First-principles data

* Mg4SSeTe2 (R3m, No. 160): MACE-MPA-0 (machine-learned potential) softest optical mode frequency at q = 0 (negative if unstable) 31.51 cm-1
* beta-LiAl, under biaxial strain of +1.5% in the (001) plane, other dimensions fixed: DFT-PBEsol DOS within ~0.2 eV of E_F 0.186 states/eV per atom, average band velocity magnitude at E_F 5.488 10⁵ m/s, E_strained − E_unstrained 2.030 meV atom⁻¹, mean in-plane stress (negative in compression) 1.540 GPa
* LiAgIn2Se4 (I-4, No. 82): DFT-PBEsol enthalpy of formation -0.61 eV/atom
* NbMo2N3 (P63/mmc, No. 194): PET-MAD-S 1.6 (machine-learned potential) softest optical mode frequency at q = 0 (negative if unstable) 89.00 cm-1
* SrSi (Cmcm), on the lattice of CaSi: DFT-PBEsol mean nearest-neighbour distance 2.727 Å, ⟨d⟩ from the Sr site to its 15 NNs 3.440 Å
* open-framework Si (Si24), biaxially strained by -1.5% in the (100) plane: HSE06@PBE calculated E_gap 0.89 eV [observed: unstrained Si (Si24, orthorhombic, Cmcm): band gap = 1.3 eV (direct, approximate value)]
* graphite (C) (P63/mmc, No. 194), under biaxial strain of +1% in the (0001) plane, other dimensions fixed: rev-vdW-DF2 mean nearest-neighbour distance 1.438 Å, minimum first-shell distance around C 1.438 Å, longest C bond length in the first coordination shell 1.438 Å
* CdZnSSe (Cm, No. 8), biaxially strained by +3% in the (010) plane: HSE06@PBE calculated E_gap 1.54 eV [observed: Cd0.5Zn0.5S0.5Se0.5 (wurtzite, P63mc): band gap = 2.43 eV (film, 300 K, optical transmission)]
* cubic BaZrO3 (Pm-3m), -2.4% uniaxial strain along [110], other dimensions held: rigid-ion Morse (force field) E_strained − E_unstrained 8.740 meV atom⁻¹, uniaxial stress σ (positive in tension) -8.111 GPa
* NbC (Fm-3m), on the lattice of ZrC: DFT-PBE (remark: without LO-TO splitting) highest optical phonon frequency at Γ 348 cm-1 [observed: unstrained NbC (Fm-3m): zone-centre TO phonon = 17 THz (zone-centre optical mode, TO and LO not distinguished)]
* HgPbSSe (P3m1, No. 156): AM05 calculated lowest direct bandgap 0.499 eV
* CuSn4 (I4/mmm): revPBE DOS within ~0.2 eV of E_F 0.456 states/eV per atom
* YGaN2 (P4/mmm, No. 123), 3 GPa: DFT-PBE (remark: doubtful) DOS within ~0.2 eV of E_F 0.134 states/eV per atom
* Zn3S2Te (I-4m2, No. 119), biaxially strained by -3% in the (001) plane: SevenNet-0 (machine-learned potential) E_strained − E_unstrained 9.188 meV atom⁻¹, mean in-plane stress (negative in compression) -2.136 GPa
* PbGe (P63/mmc), at 4.5 GPa: DFT-PBE DOS at the Fermi level 0.528 states/eV per atom
* Al4GeO8 (C2/m, No. 12): SevenNet-l3i5+D3(BJ) (machine-learned potential) Voigt–Reuss–Hill shear modulus 95.39 GPa, E_Hill 241.7 GPa, ν_VRH 0.267, speed of sound (longitudinal, polycrystalline) 8.732 km s⁻¹, v_t (polycrystal) 4.924 km s⁻¹, Debye temperature (elastic) 756.5 K
* FeCoPdNi (Pmmm), -3% biaxial strain in the (100) plane: EAM (force field) E_strained − E_unstrained 11.34 meV atom⁻¹, mean in-plane stress (negative in compression) -5.345 GPa
* ZrSn3Te8 (R-3m): DFT-PBEsol volume per atom 30.9 A^3/atom
* Na2ZnSiO4 (C2221): MACE-MPA-0 (machine-learned potential) Voigt–Reuss–Hill shear modulus 25.79 GPa, E_Hill 68.83 GPa, ν_VRH 0.334, speed of sound (longitudinal, polycrystalline) 5.722 km s⁻¹, v_t (polycrystal) 2.854 km s⁻¹, Debye temperature (elastic) 402.0 K
* In2GaP3 (Imm2, No. 44): DFT (r2SCAN) calculated density 4.567 g/cm^3, mean nearest-neighbour distance 2.428 Å, unit cell dimension a 4.059 Å, b lattice parameter 12.19 Å, c-axis lattice parameter 5.764 Å, ⟨d⟩ from the P site to its 4 NNs 2.492 Å
* MnCoNi2 (F-43m, No. 216): DFT-PBEsol volume per atom 10.9 A^3/atom
* W3S4Se2, sheet: hybrid DFT (HSE06) calculated E_gap 2.25 eV
* Cu2Zn3O5 (R3m, No. 160), in the Cd2Zn3O5 lattice: DFT-PBE net magnetization 0.17 μ_B/atom
* Sr3Co11B4 (P6/mmm, No. 191): DFT-PBE volume per atom 12.6 A^3/atom
* beta-Si3N4, -2% [1-100] uniaxial strain: DFT (r2SCAN) volume per atom 10.3 A^3/atom [observed: unstrained Si3N4 (P63/m): volume = 10.39 Å³/atom (150 K, diffraction)]
* SrInVO4 (I4mm, No. 107), 2.5 GPa: DFT-PBEsol DOS within ~0.2 eV of E_F 0.347 states/eV per atom
* Ti2NbVO8 (C2/m, No. 12), 3 GPa: DFT-PBE unit cell dimension a 9.325 Å, b lattice parameter 5.941 Å, c-axis lattice parameter 4.665 Å, calculated density 4.723 g/cm^3, mean nearest-neighbour distance 1.973 Å, minimum first-shell distance around V 1.983 Å
* Zn6WO8 (Fm-3m, No. 225), 6 GPa: HSE03 calculated E_gap 0.00 eV
* θ-TaN (P-6m2): DFT-PBEsol DOS at the Fermi level 0.033 states/eV per atom, structural energy difference relative to the P-62m form 3.39 meV atom⁻¹
* Cd3Zn5 (Pmm2, No. 25): DFT-PBEsol calculated E_gap 0.00 eV
* Cd3Zn2Se4Te (Cm): revPBE calculated E_gap 0.70 eV
* Zr4Al2CN (P-3m1, No. 164), biaxially strained by +2.4% in the (0001) plane: PET-OMAD-S (machine-learned potential) volume per atom 17.0 A^3/atom